Computed values

formula; space group; theory; remark; E_f [eV/atom]; experimental value
Li4Mg4BiAs3; P-43m; GGA-PBEsol; -; -0.64; -
GaAlAsSb; Pmm2; WC; doubtful: it includes the strain energy of another functional's geometry; -0.25; -
RhSn2; Fm-3m; GGA-PBEsol; -; -0.45; -
RuP3; P-1; GGA-PBEsol; -; -0.61; -
monoclinic InVO4; C2/m; r²SCAN+D3(BJ)-ATM; -; -2.26; -
Zr2Ti3Al3; F222; r2SCAN meta-GGA; -; -0.32; -
Fe2BiSbO8; Immm; GGA-PBEsol; "not the ground state; doubtful"; -1.18; -
monoclinic gallium sesquisulfide; Cc; GGA-PBEsol; -; -0.69; formation enthalpy = -516 kJ/mol (298 K, thermochemical tables)
Na2CdSiSe4; I-42m; GGA-PBEsol; -; -0.77; -
Cs3La3Te5S; Cm; HSE06 hybrid DFT; -; -1.76; -
IrNi2RuCu2; C2/m; MACE-MPA-0 (machine-learned potential); -; 0.10; -
ZnTiF6 (zinc hexafluorotitanate); R-3; PET-MAD-S 1.6 (machine-learned potential); -; -3.30; -
SrNiGa3; I4mm; DFT-LDA; -; -0.49; -
Hg6TeSSe4; Cm; PET-OMAD-S (machine-learned potential); -; -0.18; -
K2Ag2TiS4; P1; DFT-LDA; -; -0.97; -
BaNiO2; P3_121; r²SCAN+rVV10; -; -1.99; -